DFT results

With DFT-r2SCAN, we obtain for Eu3Ir4Ge4 (I-43m) (remark: metallic, and in good metals electrons carry most of the heat) a ratio of bulk to shear moduli (K/G) of 2.56, a longitudinal sound velocity vL of 4.22 km/s, a transverse acoustic velocity of 2.14 km/s, a mean sound velocity vm of 2.40 km/s, a θD of 262 K and an amorphous limit of the lattice thermal conductivity of 0.63 W/m-K.

With DFT-r2SCAN, we obtain for Pd₄CuGaP (P4/mmm) an EFG tensor eigenvalue Vzz for Cu of -1.03 ×10²¹ V/m², a quadrupole asymmetry parameter for copper of 0.00, a magnitude of the Cu quadrupole coupling constant of 5.50 MHz, a highest-frequency Cu NQR line of 2.75 MHz, an EFG tensor eigenvalue Vzz for Ga of -2.38 ×10²¹ V/m² and a quadrupole asymmetry parameter for gallium of 0.00.

With DFT-r2SCAN, we obtain for Ag₂CuMgF₆ (P2₁/c) an energy above the convex hull of 20 meV per atom, an E_coh of 3.82 eV/atom and a density ρ of 5.72 g/cm^3.

With r²SCAN+rVV10, we obtain for CaY₂O₂ (I4/mmm) a colour parameter L* of 74, a CIELAB red-green coordinate a* of -9, a b* value of 48 and a C* value in CIELAB color space of 49.

With DFT-r2SCAN, we obtain for Sr₂Ru₂As₂N (C2/m) an imaginary part of the interband dielectric function at 0.5 eV of 40, an imaginary part of the interband dielectric function at 0.75 eV of 19, an imaginary part of the interband dielectric function at 1 eV of 18, an imaginary part of the interband dielectric function at 1.25 eV of 19, an imaginary part of the interband dielectric function at 1.5 eV of 20 and an imaginary part of the interband dielectric function at 2 eV of 12.

With r²SCAN+rVV10, we obtain for AuBr (P42/ncm) a ΔEf of -0.11 eV/atom. When it is measured, the formation enthalpy is -14 kJ/mol (powder, 298.15 K, evaluated thermochemical table).

Calculations on Ti₂TaSi₂ (P4/mbm) with DFT-r2SCAN yield a C11 of 376 GPa, a C12 of 93.1 GPa, a C13 of 113 GPa, a C33 of 224 GPa, a C44 of 132 GPa and a C66 of 123 GPa.

Calculations on Ti5NiSb3 (P63/mcm) with DFT-r2SCAN yield a C11 of 233 GPa, a C12 of 94.7 GPa, a C13 of 65.4 GPa, a C33 of 249 GPa and a C44 of 64.3 GPa.

Calculations on MnPa₆Br₁₅ (Im3̄m) with r²SCAN+U+rVV10 yield a Mn–Pa nearest-neighbor distance of 2.66 Å and a Pa–Br nearest-neighbor distance of 2.88 Å.

Calculations on Sr3(SH)4S (P-3m1) with r²SCAN+rVV10 yield a H–S nearest-neighbor distance of 1.34 Å and a Sr–S nearest-neighbor distance of 2.96 Å.

With DFT-r2SCAN, we obtain for Mg₅Au₆Zn (Immm) a plasma energy of 7.81 eV, an RMS Fermi velocity of 12.6 ×10⁵ m/s, an interconnect figure of merit ρλ of 10.5 ×10⁻¹⁶ Ω m², a smallest principal plasma frequency of 7.36 eV, a highest plasma frequency ωp in any direction of 8.24 eV and a ρλ along the most favorable axis of 9.56 ×10⁻¹⁶ Ω m².

With r²SCAN+rVV10, we obtain for In₃Te (R3̄m) a band center ε_5p − EF of occupied Te states of -3.31 eV.

With DFT-r2SCAN, we obtain for Sr₃As₂ (Pnma) a r2SCAN Eg w/o SOC of 1.24 eV.

With DFT-r2SCAN, we obtain for LiCeGe₂ (Pnma) a nearest-neighbour spacing d(Ge–Ge) of 2.52 Å, a Li–Ge nearest-neighbor distance of 2.58 Å and a Ce–Ge nearest-neighbor distance of 3.11 Å.

Calculations on the 119Sn Mössbauer spectrum of TiMo2Sn (Ama2) with DFT-r2SCAN yield a Sn Mössbauer isomer shift with respect to CaSnO₃ or SnO₂ of 1.38 mm/s, a nuclear quadrupole splitting of Sn of 0.14 mm/s, an EFG tensor eigenvalue Vzz for Sn of 1.48 ×10²¹ V/m² and a quadrupole asymmetry parameter for tin of 0.99.

Calculations on Cu₂ZrF₈ (I222) with r²SCAN+U yield a Cu–F nearest-neighbor distance of 1.90 Å and a Zr–F nearest-neighbor distance of 2.10 Å.

Calculations on Y6CoBr10 (P-1) with DFT-HSE06 yield a calculated band gap Eg of 0.83 eV.

Calculations on HfCo₂Ir (P4/mmm) with DFT-r2SCAN yield a R(450 nm) of 55 %, a R(550 nm) of 59 %, a R(633 nm) of 55 % and a R(650 nm) of 54 %.

Calculations on Fe₂Mo₂O₇(SeO₃)₂·H₂O (C2/c) with r²SCAN+U yield an average Bader charge of Fe of 2.02 e, an average Bader charge of Mo of 2.83 e, an average Bader charge of H of 0.65 e, an average Bader charge of Se of 2.13 e and an average Bader charge of O of -1.09 e.

With r²SCAN+rVV10, we obtain for C₂H₅N₉O (P2₁/c) a H–O nearest-neighbor distance of 0.98 Å, a H–N nearest-neighbor distance of 1.03 Å, a nearest-neighbour spacing d(N–N) of 1.29 Å and a C–N nearest-neighbor distance of 1.33 Å.

Calculations on C₁₁H₉NO₂Se (P1̄) with r²SCAN+rVV10 yield a mean atomic volume of 10.3 Å³/atom. Experiment gives it a volume of 10.81 Å³/atom (123 K, diffraction).

With DFT-HSE06, we obtain for alpha′-AlH₃ a calculated minimum direct band gap of 4.49 eV and a calculated electronic band gap Eg with SOC included of 4.06 eV. Experiment gives AlH3 (R-3c) an optical gap of 3.72 eV (powder, UV-vis diffuse reflectance absorption edge).

Calculations on MgIn2Se4 (P-42m) with r²SCAN+rVV10 yield a C11 of 52.8 GPa, a C12 of 36.1 GPa, a C13 of 28.0 GPa, a C33 of 45.9 GPa, a C44 of 24.5 GPa and a C66 of 31.4 GPa.

Calculations on Ca₂Cu₃Si₅ (Ibam) with DFT-r2SCAN yield a spectral position of the reflectivity minimum of 700 nm and a minimum reflectance of the dip of 47 %.